{"formula": "GaLiS₂", "sg": "R3m", "measured": "GaLiS2 (Pna21): band gap 3.93 eV (300 K, optical absorption)", "xc": "GW (G0W0 from PBE)", "computed band-gap energy [eV]": 2.1}
{"formula": "Nd₂O₂Te(101) slab", "sg": "I4/mmm", "case": "film thickness 3.8 Å", "xc": "DFT (PBEsol)", "remark": "doubtful: the gap is so narrow that the bands may be crossed or inverted", "computed band-gap energy [eV]": 0.0}